[DFT (r2SCAN)] cubic Ra2NaIO6 [Fm-3m]: atomic volume = 15.3 Å3/atom
[hybrid DFT (HSE06)] CsHgIn2Sb3 [P42/mmc]: computed VBM–CBM gap = 0.00 eV
[DFT (PBE)] cubic Fe3LiC [Pm-3m]: formation energy = 0.10 eV per atom
[G₀W₀@r2SCAN] orthorhombic CdNa4S3 [Imm2]: lowest direct Eg^QP (G0W0 from r2SCAN) = 3.85 eV, difference between the direct and fundamental band gaps (G0W0 from r2SCAN) = 0.00 eV
[DFT (r2SCAN)] trigonal AlPO4 [P31]: atomic volume = 15.5 Å3/atom [expt.: AlPO4 (P3121): volume = 12.89 Å³/atom (diffraction)]
[PBEsol+DMFT at 600 K, paramagnetic] cubic ZnCu2O4 [Fd-3m], double counting: following, kelvin: 600: paramagnetic DMFT band gap = 2.3 eV, max. long-lived local moment mz (DMFT, PM phase) = 1.6 μB, maximum instantaneous local moment along a single axis (DMFT) = 1.69 μB
[DFT (r2SCAN)] LiCeMgHg [F-43m]: formation energy = -0.32 eV per atom
[r2SCAN+rVV10] tetragonal LiCsF2 [P4/nmm]: atomic volume = 16.3 Å3/atom [expt.: LiCsF2 (C2/c): volume = 17.88 Å³/atom (diffraction)]
[DFT (r2SCAN)] double perovskite InKCs2F6: density ρ = 4.46 g/cm³, energy relative to competing phases = -39 meV per atom, crystal binding energy relative to isolated atoms = 4.01 eV per atom
[DFT (r2SCAN)] orthorhombic Rh2CaB2 [Fddd]: formation energy = -0.70 eV per atom
[r2SCAN+rVV10] tetragonal Hg2PbF6 [I4/mmm]: formation energy = -1.96 eV per atom
[r2SCAN+rVV10] La(CN2)I [P21/m]: formation energy = -1.13 eV per atom
[HSEsol] orthorhombic AlMg2RbSe4 [Ama2]: atomic volume = 28.5 Å3/atom
[r2SCAN+rVV10] laurionite-type PbOHI: density ρ = 6.83 g/cm³, energy relative to competing phases = -46 meV per atom, crystal binding energy relative to isolated atoms = 3.50 eV per atom [expt.: density = 6.827 g/cm³ (iodolaurionite, single crystal, 288 K, specific gravity)]
[DFT (r2SCAN)] monoclinic Hf2Y2O7 [P21]: net magnetic moment μ = 0.00 μ_B/atom
[DFT (r2SCAN)] cubic Al2Ni3FeLu2 [Pn-3m]: atomic volume = 14.8 Å3/atom
[r2SCAN+D4] Si2H6Se [P42nm]: atomic volume = 16.4 Å3/atom [expt.: Si2H6Se (P43212): volume = 14.95 Å³/atom (diffraction)]
[hybrid DFT (HSE06)] tetragonal InLaSr2S4 [P4/nmm]: computed VBM–CBM gap = 0.00 eV
[GW (G₀W₀@r2SCAN)] orthorhombic SnZr2SrS6 [Pmc21]: computed VBM–CBM gap = 1.74 eV
[DFT (PBE)] hexagonal Mn5Si3 [P63/mcm]: net magnetic moment μ = 0.00 μ_B/atom
[PBEsol+DMFT at 600 K with a fixed double counting, paramagnetic] Co3Ni2Zn [C2/m], double counting: fixed, kelvin: 600: paramagnetic DMFT band gap = 0.0 eV, m*/m_DFT from DMFT = 2.3, Sommerfeld constant per formula unit calculated within DMFT = 78.9 mJ/(mol K²), max. long-lived local moment mz (DMFT, PM phase) = 0.8 μB, maximum instantaneous local moment along a single axis (DMFT) = 1.60 μB
[r2SCAN+rVV10] trigonal MoVRbCl6 [P3m1]: density ρ = 2.96 g/cm³, energy relative to competing phases = 22 meV per atom, crystal binding energy relative to isolated atoms = 3.86 eV per atom
[DFT (r2SCAN)] orthorhombic NiNaRbAs2 [Cmcm]: net magnetic moment μ = 0.00 μ_B/atom
[hybrid DFT (HSE06)] Ag2HfSe3 [C2/m]: computed direct gap Eg^dir = 1.38 eV
[r2SCAN+U] monoclinic RuMnOCl4 [C2/m]: density ρ = 3.76 g/cm³, energy relative to competing phases = 106 meV per atom
[PBEsol+U+V (U and V by linear response)] KNaIrO4 [C2/c], element: Ir: largest atomic magnetic moment from PBEsol+U+V = 0.94 μB
[DFT (r2SCAN)] La3Mg [Pm-3m], (111) surface: workfunction = 3.09 eV
[DFT (r2SCAN)] monoclinic NaB3CN2 [Pm], nonmagnetic calculation: B0 = 111 GPa
[DFT (r2SCAN)] alpha-PbO2-type GeO2: net magnetic moment μ = 0.00 μ_B/atom
[DFT (PBE)] tetragonal GdNaO2 [I41/amd]: B0 = 92 GPa
[r2SCANh] monoclinic La4N2Te3 [C2/m]: computed VBM–CBM gap = 1.61 eV
[DFT (r2SCAN)] tetragonal RuFeUSi2 [P4/nmm]: B0 = 133 GPa